Compound; Symmetry; System; experimental value; Theory; Remark; Result
S_Ni substitution at the CSL Σ7 (321)[-111] symmetric tilt boundary in NiAl (CsCl structure); -; site of lowest segregation energy, one solute atom per 0.92 nm²; -; r2SCAN meta-GGA; -; "minimum S-Ni distance from the solute 2.30 Å; minimum S-Al distance from the solute 2.38 Å; S solute charge from Bader analysis -1.47 e; V_Voronoi of the S solute 14.1 Å³"
the Σ9 (11 11 -1)/(-1-11)[1-10] asymmetric tilt grain boundary in fcc Cu; -; -; -; r2SCAN meta-GGA; -; shortest Cu–Cu interatomic distance 2.32 Å
IrSi; Pnma; (001) surface, outer planes as cut: Ir/Ir/Si/Si at depths of 0.0/0.6/1.4/2.3 Å, axes: 5.6 × 3.3 × 6.3 Å; IrSi (Pnma): work function = 5.08 eV (photoemission in UHV); rev-vdW-DF2; not checked against measurements; E_vac − E_F 5.09 eV
SiH3 adsorbed on Si(100)-(2×1), with one H on each dimer atom; -; coverage 0.85 per nm², intact; -; r²SCAN+rVV10; a bond of the surface opens; "vacuum level shift upon adsorption 0.02 eV; size of the Hirshfeld-partitioned spin moment on the adsorbed species 0.10 μB"
gas-phase dissociative ionization e⁻ + BiPh2 → BiPh⁺ + Ph + 2 e⁻; -; -; -; r²SCAN-D4//ωB97X-D3(BJ); not checked against measurements; thermochemical threshold at 0 K 9.33 eV
BF2/Pt(111); -; -; -; rev-vdW-DF2; -; "net atoms-in-molecules (AIM) charge of the adsorbate 0.24 e; work function change upon adsorption at one adsorbate per 1.29 nm² 0.17 eV; harmonic ν_max of the adsorbate 1289 cm-1"
interstitial carbon at the asymmetric Σ27 grain boundary (1 -4 1)/(-11 -4 5) in body-centred cubic tungsten (35.4° misorientation); -; site ranked 41 of 77 by stability with a machine-learned interatomic potential (1 = most stable), 0.78 solute atoms/nm²; -; r2SCAN meta-GGA; -; "minimum C-W internuclear distance 2.06 Å; Q_Bader of solute C -1.64 e; volume of the Voronoi polyhedron around the C solute 10.2 Å³"
InAs:Sn (F-43m, N_Sn = 5.6×10²⁰ cm⁻³, 3.12% of In sites); -; periodically repeated neutral impurity, at the pure host's r2SCAN+rVV10 lattice constants, SOC not included; -; r2SCAN meta-GGA; "not checked against measurements; the sampled k-points may miss some valleys"; E_F relative to the CB edge (undoped host, equal number of excess electrons, jellium countercharge) 1.312 eV
reaction TiI4* + Al* → TiI3* + AlI* on Al-terminated γ-TiAl(110); -; -; -; optB88-vdW//rev-vdW-DF2; "this method puts whole depositions too far uphill; an adsorbed state has a lower form, perhaps behind a barrier"; energy of reaction with all species adsorbed separately -2.07 eV
hexagonal close-packed Ru; -; Ag–vacancy pair (V(Ru)–Ag(Ru)), lowest-energy structure on the migration pathway; -; DFT (PBEsol); "a rival form or path lies close; this method missed its lab check"; V_rel -1.2 Å³
the reaction MoO(OH)Br2* → MoO2Br2* + H* on Mo/N-terminated β-Mo2N(001); -; -; -; RPBE//rev-vdW-DF2; -; forward barrier E_a,fwd, referenced to the adsorbed reactant 0.94 eV
oxygen vacancy in amorphous Ga–Zn–O (Ga:Zn = 1:1); -; averaged over 5 sites with 1 Ga and 3 Zn around the O site; -; HSE06 hybrid DFT; "a learned potential made the glass; not checked against measurements; the RPA puts such levels lower in energy"; E_c − E_t(+2/0), both charges kept at one site 0.66 eV